{"compound": "AlB2-type MgB2", "system": "+3% uniaxial strain parallel to [1-100]", "method": "PET-OMAD-S (machine-learned potential)", "remark": "without LO-TO splitting", "ω_max(Γ) [cm-1]": 740}
{"compound": "Zn4Mg3O7", "space_group": "R3m, rhombohedral", "system": "R3m site ordering, fraction of unlike pairs = 29%", "method": "rigid-ion Morse (force field)", "remark": "without LO-TO splitting", "ω_max(Γ) [cm-1]": 715}
{"compound": "CdHg3STe3", "space_group": "Pmm2", "system": "+2.25% uniaxial strain along [100]", "method": "PET-OMAD-S (machine-learned potential)", "remark": "without LO-TO splitting", "ω_max(Γ) [cm-1]": 233}
{"compound": "CdSnPbCl6", "space_group": "P312", "method": "DFT-PBEsol", "remark": "without LO-TO splitting", "ω_max(Γ) [cm-1]": 250}
{"compound": "RhLi", "space_group": "P-6m2, hexagonal", "system": "-1% (0001) biaxial strain", "method": "DFT (LDA)", "remark": "without LO-TO splitting", "ω_max(Γ) [cm-1]": 468}
{"compound": "PtIrGeSi", "space_group": "Pm, monoclinic", "method": "PET-OMAD-S (machine-learned potential)", "remark": "without LO-TO splitting", "ω_max(Γ) [cm-1]": 403}
{"compound": "LiNO3", "space_group": "R-3c, rhombohedral", "system": "+1% uniaxial strain parallel to [11-20]", "method": "DFT-PBEsol", "remark": "without LO-TO splitting", "ω_max(Γ) [cm-1]": 1410, "observed": "unstrained LiNO3 (R-3c): highest zone-centre phonon 1385 cm⁻¹ (single crystal, polarized Raman spectroscopy)"}
{"compound": "NbMoS4", "space_group": "P-6m2, hexagonal", "system": "+2.4% biaxial strain parallel to (0001), zero out-of-plane strain", "method": "GFN1-xTB (tight binding)", "remark": "without LO-TO splitting", "ω_max(Γ) [cm-1]": 386}
{"compound": "ordered PbS0.25Se0.75", "space_group": "P4/mmm, tetragonal", "system": "-3% uniaxial strain parallel to [001]", "method": "PET-OMat-S (machine-learned potential)", "remark": "without LO-TO splitting", "ω_max(Γ) [cm-1]": 200}
{"compound": "Pb2Tl", "space_group": "P6/mmm, hexagonal", "method": "MACE-MPA-0 (machine-learned potential)", "remark": "without LO-TO splitting", "ω_max(Γ) [cm-1]": 77}
{"compound": "NaCl-type LaP", "method": "PET-OMat-S (machine-learned potential)", "remark": "without LO-TO splitting", "ω_max(Γ) [cm-1]": 142}
{"compound": "Si", "system": "2D form", "method": "RPBE", "remark": "without LO-TO splitting", "ω_max(Γ) [cm-1]": 578}
{"compound": "C15 ZrZn2", "space_group": "Fd-3m", "method": "DFT-r2SCAN", "remark": "without LO-TO splitting", "ω_max(Γ) [cm-1]": 268}
{"compound": "AlPtW6", "space_group": "P-4m2, tetragonal", "method": "EAM (force field)", "remark": "without LO-TO splitting", "ω_max(Γ) [cm-1]": 290}
{"compound": "TaAlO4", "space_group": "Cmmm, orthorhombic", "method": "DFT-PBEsol", "remark": "without LO-TO splitting", "ω_max(Γ) [cm-1]": 841}
{"compound": "Cd2MgSSe2", "space_group": "Imm2, orthorhombic", "method": "DFT (LDA)", "remark": "doubtful; without LO-TO splitting", "ω_max(Γ) [cm-1]": 348}